[r2SCAN, at 300 K with vibrations] BiInO3 (Pna21): vibrationally corrected r²SCAN volume at 300 K = 14.30 Å3/atom [lab value: volume = 13.99 Å³/atom (diffraction)]
[r2SCAN, at 300 K with vibrations] CrB-type NbB: vibrationally corrected r²SCAN volume at 300 K = 11.51 Å3/atom [lab value: volume = 11.39 Å³/atom (diffraction)]
[r2SCAN, at 300 K with vibrations] Zr₃O (R32, no. 155): vibrationally corrected r²SCAN volume at 300 K = 18.12 Å3/atom [lab value: Zr3O (R-3c): volume = 17.83 Å³/atom (diffraction)]
[r2SCAN, at 300 K with vibrations] PtSnS (Pca2₁, no. 29): vibrationally corrected r²SCAN volume at 300 K = 19.66 Å3/atom
[r2SCAN, at 300 K with vibrations] Zn3V2O8 (Cmce): vibrationally corrected r²SCAN volume at 300 K = 11.22 Å3/atom
[r2SCAN, at 300 K with vibrations] YAlO3 (Pnma): vibrationally corrected r²SCAN volume at 300 K = 10.29 Å3/atom [lab value: YAlO3 (P63/mmc): volume = 12.34 Å³/atom (diffraction)]
[r2SCAN, at 300 K with vibrations] rock-salt TiN (Fm-3m): vibrationally corrected r²SCAN volume at 300 K = 9.58 Å3/atom [lab value: volume = 9.51 Å³/atom (diffraction)]
[r2SCAN, at 300 K with vibrations] rock-salt HfN (Fm-3m): vibrationally corrected r²SCAN volume at 300 K = 11.69 Å3/atom [lab value: volume = 11.53 Å³/atom (diffraction)]
[r2SCAN, at 300 K with vibrations] ScNbC₂ (R-3m, no. 166): vibrationally corrected r²SCAN volume at 300 K = 11.89 Å3/atom
[r2SCAN+rVV10, at 300 K with vibrations] YIn₃S₆ (P2₁/m, no. 11): vibrationally corrected r²SCAN volume at 300 K = 21.70 Å3/atom
[r2SCAN+rVV10, at 300 K with vibrations] CaZrBi (P4/nmm, no. 129): vibrationally corrected r²SCAN volume at 300 K = 27.84 Å3/atom
[r2SCAN+rVV10, at 300 K with vibrations] GaSn₂Bi (I-42d, no. 122): vibrationally corrected r²SCAN volume at 300 K = 33.48 Å3/atom
[r2SCAN, at 300 K with vibrations] Nb₂GaC MAX phase (P6₃/mmc, no. 194): vibrationally corrected r²SCAN volume at 300 K = 14.57 Å3/atom
[r2SCAN, at 300 K with vibrations] LaAsS (Pnma, no. 62): vibrationally corrected r²SCAN volume at 300 K = 24.32 Å3/atom
[r2SCAN+rVV10, at 300 K with vibrations] CuAu-ordered Ga₂SbAs (P-4m2, no. 115): vibrationally corrected r²SCAN volume at 300 K = 25.58 Å3/atom
[r2SCAN, at 300 K with vibrations] SrBi₂O₆ (P-31m, no. 162): vibrationally corrected r²SCAN volume at 300 K = 16.18 Å3/atom [lab value: volume = 15.77 Å³/atom (diffraction)]
[r2SCAN, at 300 K with vibrations] Ir3Si2 (P-3m1): vibrationally corrected r²SCAN volume at 300 K = 14.22 Å3/atom
[r2SCAN, at 300 K with vibrations] YHf₂N₃ (P-3m1, no. 164): vibrationally corrected r²SCAN volume at 300 K = 12.54 Å3/atom
[r2SCAN+rVV10, at 300 K with vibrations] HgZnTe₂ (P-4m2, no. 115): vibrationally corrected r²SCAN volume at 300 K = 31.47 Å3/atom
[r2SCAN, at 300 K with vibrations] Sr₂ZnGe₂O₇ (P-42₁m, no. 113): vibrationally corrected r²SCAN volume at 300 K = 14.96 Å3/atom [lab value: volume = 14.84 Å³/atom (diffraction)]
[r2SCAN, at 300 K with vibrations] CuNiV4O12 (C2): vibrationally corrected r²SCAN volume at 300 K = 13.03 Å3/atom
[r2SCAN, at 300 K with vibrations] NbGe₂ (P6₂22, no. 180): vibrationally corrected r²SCAN volume at 300 K = 16.33 Å3/atom
[r2SCAN, at 300 K with vibrations] SrY2O4 (Pnma): vibrationally corrected r²SCAN volume at 300 K = 14.80 Å3/atom [lab value: volume = 14.58 Å³/atom (diffraction)]
[r2SCAN, at 300 K with vibrations] Sc₃TiO₆ (Ia-3, no. 206): vibrationally corrected r²SCAN volume at 300 K = 11.77 Å3/atom
[r2SCAN, at 300 K with vibrations] ZnAlAsS (R3m, no. 160): vibrationally corrected r²SCAN volume at 300 K = 21.46 Å3/atom
[r2SCAN, at 300 K with vibrations] Nb₅Pd₄P₄ (I4/m, no. 87): vibrationally corrected r²SCAN volume at 300 K = 15.16 Å3/atom [lab value: volume = 14.86 Å³/atom (295 K, diffraction)]
[r2SCAN+rVV10, at 300 K with vibrations] Lu2MgS4 (Fd-3m): vibrationally corrected r²SCAN volume at 300 K = 23.36 Å3/atom [lab value: volume = 23.44 Å³/atom (diffraction)]
[r2SCAN+rVV10, at 300 K with vibrations] Ca₃La₃Pt₄ (R-3, no. 148): vibrationally corrected r²SCAN volume at 300 K = 26.55 Å3/atom
[r2SCAN+rVV10, at 300 K with vibrations] Y₅BiTe₅ (C2/m, no. 12): vibrationally corrected r²SCAN volume at 300 K = 31.97 Å3/atom
[r2SCAN, at 300 K with vibrations] corundum-type Mg₄Ta₂O₉: vibrationally corrected r²SCAN volume at 300 K = 10.90 Å3/atom [lab value: volume = 10.82 Å³/atom (diffraction)]
[r2SCAN, at 300 K with vibrations] Y2MoO6 (P212121): vibrationally corrected r²SCAN volume at 300 K = 13.02 Å3/atom [lab value: Y2MoO6 (C2/c): volume = 12.70 Å³/atom (diffraction)]
[r2SCAN, at 300 K with vibrations] ZrAgIn2 (P4/mmm): vibrationally corrected r²SCAN volume at 300 K = 21.04 Å3/atom